Simulation summary

DFT-PBEsol predicts that sphalerite (ZnS) (at 5 gigapascals) has a lattice constant a of 5.260 Å, a density of 4.447 g/cm³, a mean distance to the nearest neighbour of 2.278 Å, a shortest distance from Zn to its first shell of neighbours of 2.278 Å, a longest distance from Zn to its first shell of neighbours of 2.278 Å and a change in volume of -5.414 %. Experimentally, ZnS (sphalerite (zinc blende), F-43m) at ambient pressure has a = 5.409 Å. Experimentally, ZnS (sphalerite, F-43m) at ambient pressure has a density of 4 g/cm³ (natural, 1.18 wt% Fe).

PBE+D3(BJ) predicts that orthorhombic SiS<sub>2</sub> (space group No. 72) has a lattice constant a of 5.385 Å, a lattice constant b of 9.523 Å, a lattice constant c of 5.522 Å, a density of 2.163 g/cm³, a mean distance to the nearest neighbour of 2.141 Å and a shortest distance from S to its first shell of neighbours of 2.141 Å. Measurements on SiS2 (Ibam) find a = 5.564 Å (structure determination, on the paper's own axes) and a density of 2.04 g/cm³ (orthorhombic).

DFT-PBEsol gives half-Heusler LiZnAs a lattice constant a of 5.883 Å, a density of 4.804 g/cm³, a mean distance to the nearest neighbour of 2.547 Å and a mean distance from Zn to its 4 nearest neighbours of 2.547 Å. As measured, LiZnAs (F-43m) has a = 5.91 Å (C1) and a density of 4.58 g/cm³ (zincblende).

DFT-PBEsol predicts that cubic AlN (space group No. 216) has a lattice constant a of 4.378 Å, a density of 3.245 g/cm³, a mean distance to the nearest neighbour of 1.896 Å and a mean distance from Al to its 4 nearest neighbours of 1.896 Å. In experiments on it, a = 4.38 Å (zincblende, metastable polytype). In experiments on AlN (wurtzite, P63mc), the density is 3.26 g/cm³ (300 K).

DFT-PBEsol gives iridium oxide (IrO<sub>2</sub>) (space group No. 136) a lattice constant a of 4.471 Å, a lattice constant c of 3.154 Å, a density of 11.81 g/cm³, a mean distance to the nearest neighbour of 1.953 Å, a shortest distance from Ir to its first shell of neighbours of 1.953 Å and a longest distance from Ir to its first shell of neighbours of 1.987 Å. Experiment gives IrO2 (P42/mnm) a = 4.5, c = 3.15 Å (C4 (rutile) type) and a density of 11.7 g/cm³ (tetragonal, 298 K).

DFT-PBEsol gives LiBC (space group No. 194) (uniaxially strained by -0.5% along [1-100]) a lattice constant a of 2.729 Å, a lattice constant c of 6.943 Å, a density of 2.200 g/cm³, a mean distance to the nearest neighbour of 1.830 Å, a shortest distance from B to its first shell of neighbours of 1.574 Å and a longest distance from B to its first shell of neighbours of 1.580 Å. When unstrained LiBC (hexagonal layered, ordered B-C layers, P63/mmc) is measured, a = 2.75, c = 7.058 Å (x-ray diffraction).

DFT-PBEsol predicts that rock-salt CaS (space group Fm-3m) (at 4 GPa) has a lattice constant a of 5.532 Å, a density of 2.831 g/cm³, a mean distance to the nearest neighbour of 2.766 Å, a shortest distance from Ca to its first shell of neighbours of 2.766 Å, a longest distance from Ca to its first shell of neighbours of 2.766 Å and a change in volume of -5.597 %. Experimentally, CaS (Fm-3m) at ambient pressure has a = 5.695 Å (powder, 298 K). Experimentally, CaS (oldhamite, cubic, Fm-3m) at ambient pressure has a density of 2.59 g/cm³.

DFT-PBEsol gives rock-salt BaS (at 6 gigapascals) a lattice constant a of 6.130 Å, a density of 4.884 g/cm³, a mean distance to the nearest neighbour of 3.065 Å, a shortest distance from S to its first shell of neighbours of 3.065 Å, a longest distance from S to its first shell of neighbours of 3.065 Å and a change in volume of -9.707 %. Measurements on BaS (Fm-3m) at ambient pressure find a density of 4.25 g/cm³ (given as specific gravity). Measurements on BaS (face-centered cubic, Fm-3m) at ambient pressure find a = 6.37 Å.

DFT-PBEsol gives CuAu-ordered Ga<sub>0.5</sub>Al<sub>0.5</sub>As (space group No. 115) (uniaxially strained by -3.6% along [001]) a lattice constant a of 4.059 Å, a lattice constant c of 5.459 Å, a density of 4.551 g/cm³, a mean distance to the nearest neighbour of 2.444 Å, a shortest distance from As to its first shell of neighbours of 2.443 Å and a longest distance from As to its first shell of neighbours of 2.449 Å.

PBE+D3(BJ) predicts that brucite MgH<sub>2</sub>O<sub>2</sub> (space group No. 164) has a lattice constant a of 3.153 Å, a lattice constant c of 4.584 Å, a density of 2.454 g/cm³ and a mean distance to the nearest neighbour of 1.191 Å. Experimentally, it has a = 3.15, c = 4.77 Å (brucite) and a density of 2360 kg/m³ (brucite, 288 K).

DFT-PBEsol gives ordered In<sub>0.5</sub>Al<sub>0.5</sub>P<sub>0.5</sub>As<sub>0.5</sub> (space group No. 156) (ε<sub>biax</sub> = -0.75% in the (0001) plane) a lattice constant a of 4.045 Å, a lattice constant c of 6.718 Å, a density of 4.320 g/cm³, a mean distance to the nearest neighbour of 2.427 Å, a shortest distance from Al to its first shell of neighbours of 2.365 Å and a longest distance from Al to its first shell of neighbours of 2.469 Å.

DFT (r2SCAN) predicts that ScInN2 (space group P4/mmm) has a lattice constant a of 3.238 Å, a lattice constant c of 4.623 Å, a density of 6.432 g/cm³, a mean distance to the nearest neighbour of 2.290 Å, a shortest distance from In to its first shell of neighbours of 2.290 Å and a longest distance from In to its first shell of neighbours of 2.312 Å.

DFT-PBEsol predicts that potassium zinc arsenide (K<sub>4</sub>ZnAs<sub>2</sub>) (space group No. 166) (ε<sub>biax</sub> = +2% in the (0001) plane) has a lattice constant a of 5.801 Å, a lattice constant c of 26.54 Å, a density of 2.394 g/cm³, a mean distance to the nearest neighbour of 2.906 Å, a shortest distance from Zn to its first shell of neighbours of 2.292 Å and a longest distance from Zn to its first shell of neighbours of 2.292 Å. Experiment gives unstrained K4ZnAs2 (R-3m) a = 5.753, c = 26.866 Å (293 K, diffraction).

DFT-PBEsol predicts that zinc-blende CdS (space group F-43m) (at 8 GPa) has a lattice constant a of 5.629 Å, a density of 5.382 g/cm³, a mean distance to the nearest neighbour of 2.437 Å, a shortest distance from Cd to its first shell of neighbours of 2.437 Å, a longest distance from Cd to its first shell of neighbours of 2.437 Å and a change in volume of -9.701 %. Experiment gives CdS (F-43m) at ambient pressure a = 5.818 Å. Experiment gives CdS (cubic, F-43m) at ambient pressure a density of 4.82 g/cm³.

DFT-PBEsol gives magnesite (MgCO<sub>3</sub>) (space group No. 167) (at 9 gigapascals) a lattice constant a of 4.576 Å, a lattice constant c of 14.32 Å, a density of 3.234 g/cm³, a mean distance to the nearest neighbour of 1.438 Å, a shortest distance from C to its first shell of neighbours of 1.286 Å and a longest distance from C to its first shell of neighbours of 1.286 Å. In experiments on MgCO3 (magnesite, R-3c) at ambient pressure, a = 4.635, c = 15.034 Å (298 K, X-ray powder diffraction) and the density is 3 g/cm³ (288 to 293 K).

DFT-PBEsol predicts that Li<sub>2</sub>CaGeO<sub>4</sub> (space group No. 121) (ε<sub>biax</sub> = +1.5% in the (001) plane) has a lattice constant a of 5.197 Å, a lattice constant c of 6.435 Å, a density of 3.643 g/cm³, a mean distance to the nearest neighbour of 1.904 Å, a shortest distance from O to its first shell of neighbours of 1.776 Å and a longest distance from O to its first shell of neighbours of 1.973 Å. Experiment gives unstrained Li2CaGeO4 (I-42m) a = 5.141, c = 6.595 Å.

DFT-PBEsol gives beryllium zinc sulfide (BeZnS<sub>2</sub>) (space group No. 115) (uniaxially strained by -2.4% along [001]) a lattice constant a of 3.616 Å, a lattice constant c of 5.027 Å, a density of 3.499 g/cm³, a mean distance to the nearest neighbour of 2.164 Å, a shortest distance from Zn to its first shell of neighbours of 2.287 Å and a longest distance from Zn to its first shell of neighbours of 2.287 Å.

DFT-PBEsol gives α-Ti (space group P63/mmc) a lattice constant a of 2.896 Å, a lattice constant c of 4.582 Å, a density of 4.778 g/cm³ and a mean distance to the nearest neighbour of 2.836 Å. In the lab, Ti (P63/mmc) shows a = 2.95, c = 4.688 Å (A3 (hcp)) and a density of 4.5 g/cm³ (α, hexagonal).

DFT-PBEsol predicts that magnesium lead tin selenide (MgPbSnSe<sub>3</sub>) (space group No. 156) has a lattice constant a of 4.133 Å, a lattice constant c of 10.21 Å, a density of 6.459 g/cm³ and a mean distance to the nearest neighbour of 2.882 Å.

DFT-PBEsol gives intermetallic AgAl (space group No. 141) a lattice constant a of 3.978 Å, a lattice constant c of 8.214 Å, a density of 6.891 g/cm³ and a mean distance to the nearest neighbour of 2.813 Å.

DFT-PBEsol predicts that B2 CsBr has a lattice constant a of 4.247 Å, a density of 4.613 g/cm³, a mean distance to the nearest neighbour of 3.678 Å and a mean distance from Br to its 8 nearest neighbours of 3.678 Å. Measurements on it find a = 4.286 Å (CsCl type, 298 K) and a density of 4.44 g/cm³ (CsCl type, 293 K).

DFT-PBEsol predicts that beta-Sn (at 4.5 gigapascals) has a lattice constant a of 5.699 Å, a lattice constant c of 3.092 Å, a density of 7.852 g/cm³, a mean distance to the nearest neighbour of 2.952 Å, a shortest distance from Sn to its first shell of neighbours of 2.952 Å and a longest distance from Sn to its first shell of neighbours of 3.092 Å. Experimentally, Sn (tetragonal, I41/amd) at ambient pressure has a = 5.82, c = 3.18 Å (293 K). Experimentally, Sn (β, I41/amd) at ambient pressure has a density of 7298.4 kg/m³ (288 K).

DFT-PBEsol gives intermetallic CuAl<sub>4</sub> (space group No. 139) a lattice constant a of 2.821 Å, a lattice constant c of 18.76 Å, a density of 3.815 g/cm³ and a mean distance to the nearest neighbour of 2.680 Å.

DFT-PBEsol gives gallium nitride (GaN) a lattice constant a of 3.181 Å, a lattice constant c of 5.184 Å, a density of 6.120 g/cm³, a mean distance to the nearest neighbour of 1.945 Å, a shortest distance from Ga to its first shell of neighbours of 1.945 Å and a longest distance from Ga to its first shell of neighbours of 1.952 Å. Experimentally, GaN (P63mc) has a = 3.189, c = 5.186 Å (wurtzite, single crystal, 5e+19 carriers per cm³, 298 K, high-pressure grown platelets) and a density of 6.15 g/cm³ (wurtzite).